First-principles data

triclinic nickel tantalum oxide (NiTa₂O₆) (P1̄, #2), biaxially strained by +1% in the (001) plane by PBEsol → maximum spin magnetic moment on a single atom 1.515 μB, strain energy 1.296 meV/atom, mean in-plane stress σ_∥ (positive = tensile) 1.696 GPa [experiment: unstrained NiTa2O6 (tri-rutile, P42/mnm): ordered moment 1.93 μB (for Ni, 2 K, neutron powder diffraction)]
trigonal ZrSi₃C₄ (P3m1, #156) by GFN1-xTB (tight binding) → calculated VBM–CBM gap 0.8 eV
orthorhombic intermetallic GdYNi₁₀ (Pmmm, #47) by PBE+U → ΔE_f -0.3 eV atom⁻¹
tetragonal potassium bismuth titanium oxide (KBiTi₂O₆) (I4̄2m, #121) by PBE → volume per atom 12 Å^3/atom
hexagonal lithium silver telluride (Li₅AgTe₃) (P6̄2m, #189) by r2SCAN → ΔE_f -0.8 eV atom⁻¹
Ni2AuPb (Fm-3m) by MACE-MPA-0 (machine-learned potential) → volume per atom 16 Å^3/atom
calcite-type MgCO₃, biaxially strained by +2% in the (0001) plane by PBE → calculated minimum direct band gap 5.613 eV
monoclinic TiMoN₂O₂ (C2/m, #12), biaxially strained by +0.5% in the (010) plane by PBE → electron effective mass m* 0.94 mₑ
NiAs-type TiSb (P6₃/mmc, #194), initialized in the P63/mmc phase by SCAN (remark: doubtful: it includes the strain energy of another functional's geometry) → ΔE_f -0.5 eV atom⁻¹ [experiment: formation enthalpy -127 kJ/mol, or -0.656 eV per atom (give or take 0.025, at 298 K, by direct synthesis calorimetry)]
trigonal Mg₂AsCl (P3m1, #156), biaxially strained by -2.4% in the (0001) plane by PBEsol → length of lattice vector a 3.935 Å, cell length c 6.578 Å, theoretical density 2.993 g/cm3, mean nearest-neighbour (NN) spacing 2.518 Å, d_min(As–first shell) 2.551 Å, longest As–neighbour distance in the first coordination sphere 2.638 Å
trigonal intermetallic NiAgAl₃ (P3m1, #156), biaxially strained by +3.6% in the (0001) plane by LDA → volume per atom 16 Å^3/atom
CaMg2Sb2 (P-3m1) by r2SCAN+D4 → orientationally averaged effective hole mass (harmonic average) 0.245 mₑ, G_Hill 30.34 GPa, E_Hill 74.19 GPa, elastic constant C11 88.88 GPa, elastic constant C12 29.99 GPa
V3MoCu2O8 (C2/m) by PBE+U → ΔE_f -1.9 eV atom⁻¹
monoclinic intermetallic Fe₃PtNi₂ (C2/m, #12) by EAM (force field) → volume per atom 12 Å^3/atom
tetragonal intermetallic Sn₃Al (P4/mmm, #123) by LDA (remark: doubtful: it relaxed to a cell whose proportions differ from the given one's by over 8%; without LO-TO splitting) → highest-frequency Γ mode without LO–TO splitting 194 cm^-1
bcc Li by WC → electronic density of states near the Fermi level (within about 0.2 eV) 0.477 states/eV per atom, mean Fermi velocity ⟨v_F⟩ 8.416 10⁵ m/s
Hg2SSe (P3m1), -1% uniaxial strain along [0001] by r2SCAN → volume per atom 28 Å^3/atom
monoclinic zirconium tungsten oxide (ZrWO₅) (Pm, #6), biaxially strained by -3% in the (100) plane by PBEsol → longest O–neighbour distance in the first coordination sphere 2.184 Å, out-of-plane strain ε_⊥ for the (100) orientation 1.739 %
V3SeI7 (P63mc), at 2 GPa by PBE+D3(BJ) → length of lattice vector a 7.259 Å, cell length c 12.65 Å, theoretical density 6.446 g/cm3, mean nearest-neighbour (NN) spacing 2.602 Å, mean distance d_avg of the 8 nearest atoms from the V site 2.724 Å
rhombohedral yttrium scandium oxide (YScO₃) (R3̄c, #167) by r2SCAN → volume per atom 12 Å^3/atom
tetragonal barium iron cobalt arsenide (BaFeCoAs₂) (I4̄m2, #119), biaxially strained by +1.2% in the (100) plane by MACE-MPA-0 (machine-learned potential) → volume per atom 20 Å^3/atom
trigonal ordered Mg₀.₅Zn₀.₅O (P3m1, #156), +3% [112̄0] uniaxial strain by PBEsol → strain energy 3.727 meV/atom, σ (uniaxial, tension positive) 3.384 GPa
monoclinic cadmium mercury zinc sulfide (Cd₄HgZnS₆) (Cm, #8), pressure: 3 GPa by LDA → orientationally averaged effective hole mass (harmonic average) 0.214 mₑ
monoclinic ordered Ta₀.₅Nb₁.₅CN (C2/m, #12) by PBE → length of lattice vector a 10.46 Å, cell length b 3.140 Å, cell length c 5.463 Å, theoretical density 9.641 g/cm3, mean nearest-neighbour (NN) spacing 2.199 Å, β (conventional cell) 100.8 °